Calculated properties

hexagonal intermetallic MgCu5 [P-62m, No. 189]; r²SCAN+D3(BJ); DOS within ~0.2 eV of EF: 0.283 states/eV per atom
tetragonal intermetallic VPdGa2 [P4/mmm, No. 123], on the lattice of VNiGa2; HSE06; DOS within ~0.2 eV of EF: 0.366 states/eV per atom; average electron speed at the Fermi level: 5.312 10⁵ m/s
rhombohedral ordered Sn0.25Ge0.75 [R-3m, No. 166], +3% uniaxial strain along [11-20]; PBEsol; DOS within ~0.2 eV of EF: 0.073 states/eV per atom; ΔE vs. the undeformed cell: 6.132 meV per atom; uniaxial stress (+ tensile, − compressive): 2.552 GPa
tetragonal intermetallic TiNi4 [I4/m, No. 87]; HISS; DOS within ~0.2 eV of EF: 0.719 states/eV per atom
tetragonal Ta2VC2Si [I4mm, No. 107]; r2SCAN; DOS within ~0.2 eV of EF: 0.337 states/eV per atom
monoclinic molybdenum diphosphide [C2/m, No. 12], +3% biaxial strain in the (001) plane, other dimensions held; AM05; DOS within ~0.2 eV of EF: 0.317 states/eV per atom
PtPd5 [Cmmm]; HSE06; DOS within ~0.2 eV of EF: 1.208 states/eV per atom
cubic molybdenum [Im-3m, No. 229], +0.8% biaxial strain in the (111) plane; OFR2; DOS within ~0.2 eV of EF: 0.608 states/eV per atom; average electron speed at the Fermi level: 7.961 10⁵ m/s; direction-averaged Drude plasma frequency: 8.584 eV; ωp (basal plane): 8.592 eV; c-axis Drude plasma frequency: 8.568 eV; ⟨ρλ⟩ (orientational average): 6.074 10⁻¹⁶ Ω m² [observed: Mo (Im-3m): product of resistivity and mean free path = 7.7 10⁻¹⁶ Ω m² (film, 295 K, by Fuchs' model, Fuchs-Sondheimer fit of resistivity against thickness); unstrained Mo (Im-3m): plasma energy = 7.46 eV (Drude fit by eye to infrared optical constants), plasma energy = 7.46 eV (by Drude fit to optical constants), plasma energy = 7.5 eV]
tetragonal intermetallic Ta2Pb [I4/mmm, No. 139], -1.2% biaxial strain in the (110) plane; HSE06; DOS within ~0.2 eV of EF: 0.284 states/eV per atom; average electron speed at the Fermi level: 6.224 10⁵ m/s; ΔE vs. the undeformed cell: 6.050 meV per atom; mean in-plane stress σ∥ (positive = tensile): -4.272 GPa
Nb2ZnC [P63/mmc]; r2SCAN; DOS within ~0.2 eV of EF: 0.336 states/eV per atom
orthorhombic intermetallic NbCoMo4 [Cmm2, No. 35], +0.8% biaxial strain in the (001) plane; MS0; DOS within ~0.2 eV of EF: 0.689 states/eV per atom
trigonal TaPt2SSe5 [P3m1, No. 156], -0.8% biaxial strain in the (0001) plane; rVV10; DOS within ~0.2 eV of EF: 0.291 states/eV per atom; ΔE vs. the undeformed cell: 1.190 meV per atom; mean in-plane stress σ∥ (positive = tensile): -1.161 GPa
hexagonal intermetallic V3Ag4 [P6/mmm, No. 191]; OFR2; DOS within ~0.2 eV of EF: 0.689 states/eV per atom
monoclinic Ca2N2S [C2/c, No. 15], -0.8% uniaxial strain along [010]; LDA; DOS within ~0.2 eV of EF: 0.493 states/eV per atom
trigonal Zr3S2Se4 [P3m1, No. 156], on the lattice of Ti3S2Se4; optB88-vdW; DOS within ~0.2 eV of EF: 0.173 states/eV per atom
tetragonal Ti3C2N [I4/mmm, No. 139], on the lattice of Zr3C2N; HSE06; DOS within ~0.2 eV of EF: 0.258 states/eV per atom
cubic tin cobalt germanide SnCoGe [F-43m, No. 216]; LDA; DOS within ~0.2 eV of EF: 0.485 states/eV per atom; arithmetic mean of the Voigt and Reuss shear moduli: 38.09 GPa; aggregate Young's modulus Y (VRH): 104.2 GPa; C11: 197.9 GPa; C12: 97.50 GPa; C44: 31.63 GPa
rhombohedral calcium rhodium arsenide Ca2Rh3As [R-3m, No. 166], +0.5% biaxial strain in the (0001) plane; TPSS; DOS within ~0.2 eV of EF: 0.529 states/eV per atom
tetragonal Ag2PS4 [I-42m, No. 121]; LDA; DOS within ~0.2 eV of EF: 0.493 states/eV per atom
α-VIr, -2.4% uniaxial strain along [010]; AM05; DOS within ~0.2 eV of EF: 0.660 states/eV per atom; average electron speed at the Fermi level: 2.812 10⁵ m/s
hexagonal intermetallic CrRh2 [P63/mmc, No. 194], -1% biaxial strain in the (11-20) plane; PBEsol; DOS within ~0.2 eV of EF: 0.788 states/eV per atom; ΔE vs. the undeformed cell: 4.977 meV per atom; mean in-plane stress σ∥ (positive = tensile): -6.201 GPa
hexagonal titanium gold carbide Ti2AuC [P63/mmc, No. 194]; HISS; DOS within ~0.2 eV of EF: 0.476 states/eV per atom
TiTa2Mo [Fm-3m]; HSE06; DOS within ~0.2 eV of EF: 1.206 states/eV per atom; average electron speed at the Fermi level: 5.186 10⁵ m/s
rhombohedral Sb3Ga2N4As [R3m, No. 160], on the lattice of In3Ga2N4As; r2SCAN (remark: doubtful); DOS within ~0.2 eV of EF: 0.200 states/eV per atom